Computed values

Pt2Ag7 (space group P-62m) by DFT (PBEsol) -> average volume per atom 16.4 Å³/atom
ordered Zn0.5Cd0.5Se2 (space group P21/c, no. 14) by MACE-MPA-0 (machine-learned potential) -> average volume per atom 23.8 Å³/atom
Cu1 Ga1 Mn1, slab model of the (11-20) surface, ~8 Å thick by DFT (PBEsol) -> net spin moment 1.05 μB/atom
Cd1 Cu2 Ge1 S3 Te1(0 1 0) surface (space group Cm, no. 8), t_film = 15.8 Å by DFT (PBEsol) -> electron affinity 4.55 eV
Cd4 Hg2 S5 Se1 (space group P3m1, no. 156), neutral Ne_i center, vs. pure elements, 36 atoms/cell by DFT (PBEsol) -> formation enthalpy 0.72 eV
Pd1 Pt6 (space group C2/m, no. 12) by DFT (PBEsol) -> electronic DOS in a window of about ±0.4 eV centered on the Fermi energy 1.528 states/eV per atom
Mn1 Sn4 Te5 (space group I4, no. 79), neutral Cu_i center, 30-atom supercell by HSE06 hybrid DFT (remark: not the ground state; doubtful: the moment doesn't fit the electron count, so bands are partly filled on this k-mesh) -> calculated electronic gap between occupied and empty levels 0.000 eV, net magnetic moment of the simulation cell (spin only) 15.5 Bohr magnetons, highest spin magnetic moment among all atomic sites 4.639 Bohr magnetons
Ge1 Sc1 Zn1 (space group P63/mmc, no. 194), Sb_Ge center, substituted fraction x = 1/12 by HISS -> electronic DOS in a window of about ±0.4 eV centered on the Fermi energy 0.176 states/eV per atom
C1 O1 Ti2 (space group P4/mmm, no. 123) by MS0 -> average volume per atom 9.9 Å³/atom
O7 V2 Zr1 (space group Pa-3, no. 205), Ru_V center, substituted fraction x = 1/8 by HSE06 hybrid DFT -> net magnetic moment of the simulation cell (spin only) 1 Bohr magnetons, highest spin magnetic moment among all atomic sites 0.588 Bohr magnetons
Fe6GeSi (space group P4/mmm), neutral Si vacancy, 32-atom cell by r2SCAN meta-GGA -> average displacement of first-nearest-neighbor atoms away from the defect site -0.028 angstrom, maximum host-atom displacement Δr_max 0.055 angstrom
Cu4 P2 Sc1 (space group P42/mnm, no. 136), neutral v_Cu center, 28-atom supercell by r2SCAN meta-GGA -> average displacement of first-nearest-neighbor atoms away from the defect site -0.039 angstrom, maximum host-atom displacement Δr_max 0.159 angstrom
Ag1 Co5 Ti4(1 1 0) surface (space group P4/mmm, no. 123), t_film = 4.2 Å by BEEF-vdW -> E_vac − EF 4.19 eV
Ga1 In1 O4 Zn1 (space group R3m, no. 160), neutral Zn_i center, 28-atom supercell by HSE06 hybrid DFT -> calculated largest Eg near the Fermi energy 2.175 eV, calculated electronic gap between occupied and empty levels 0.254 eV; vs experimental value: undoped Ga1 In1 O4 Zn1 (R-3m): band gap 3.27 eV (powder, optical gap)
ordered Sr2InAu3Sn3.5Ge0.5 (space group I-42m, no. 121) by HSE06 hybrid DFT -> electronic DOS in a window of about ±0.4 eV centered on the Fermi energy 0.235 states/eV per atom
In1 Li2 Ni1(1 1 0) surface (space group F-43m, no. 216), t_film = 8.7 Å by DFT (PBEsol) -> E_vac − EF 3.97 eV
ordered Hf0.4Zr0.6C(1 0 0) surface (space group C2/m, no. 12), t_film = 14.2 Å by DFT (PBEsol) -> E_vac − EF 3.63 eV
ordered PtS0.25SeTe0.75 (space group Pm, no. 6), 2D form, 2L by rVV10 -> electronic DOS in a window of about ±0.2 eV centered on the Fermi energy 0.301 states/eV per atom
BaTiN2 (space group P4/nmm), neutral N vacancy (4-fold site), 32-atom cell, from the pure elements by optB88-vdW (remark: doubtful: it includes the strain energy of another functional's geometry) -> formation enthalpy 3.08 eV
Ag1 F6 Pd1 Rb2 (space group I4/mmm, no. 139), neutral Ag_i center, vs. pure elements, 30 atoms/cell by PET-MAD-S 1.6 (machine-learned potential) -> formation enthalpy 2.22 eV
stannite Cu2HgGeTe4, Zn_Hg center, substituted fraction x = 1/4 by N12 (remark: doubtful: it includes the strain energy of another functional's geometry) -> substitution energy E_sub -0.37 eV
C2 Hf1 Ta3 (space group P-3m1, no. 164) by DFT (PBEsol) -> formation energy -0.65 eV atom⁻¹
epsilon-InSe (space group P-6m2), V substituting for Se (site 1 of 2), 1 in 16 by TASK -> calculated largest Eg near the Fermi energy 0.385 eV, calculated electronic gap between occupied and empty levels 0.385 eV; vs experimental value: undoped InSe (P-6m2): band gap 1.31 eV (4 K, near-band-edge photoluminescence peak)
Fe2 Mn1 Ni1(11-20) surface (space group P3m1, no. 156), t_film = 4.9 Å by HSE06 hybrid DFT -> electronic DOS in a window of about ±0.2 eV centered on the Fermi energy 0.224 states/eV per atom, spin polarization around the Fermi energy 20.35 %, highest spin magnetic moment among all atomic sites 4.370 Bohr magnetons